DFT results

r2SCAN gives ordered Ge$_{0.5}$Si$_{0.5}$O$_{2}$ (Cmmm, No. 65) a volume of 8.5 Å³ per atom. r2SCAN predicts that ZrIrBe (Pmma, No. 51) has a volume of 14.4 Å³ per atom. r2SCAN predicts that Dy$_{3}$Y$_{2}$Se$_{7}$ (C2/m, No. 12) has a volume of 25.9 Å³ per atom. r2SCAN gives Hf$_{3}$MnRu$_{4}$ (P4/mmm, No. 123) a volume of 16.1 Å³ per atom. PBEsol gives InSb-I a volume of 34.6 Å³ per atom. In experiments on it, the volume is 34.12 Å³/atom (diffraction). r2SCAN gives Pd$_{48}$CuP$_{15}$ (Cm, No. 8) (without spin polarization) a volume of 14.7 Å³ per atom. r2SCAN predicts that K$_{2}$Ta$_{15}$O$_{32}$ (R$\bar{3}$, No. 148) has a volume of 12.8 Å³ per atom. PBEsol gives PaSc$_{3}$ (P$\bar{6}$m2, No. 187) a volume of 23.3 Å³ per atom.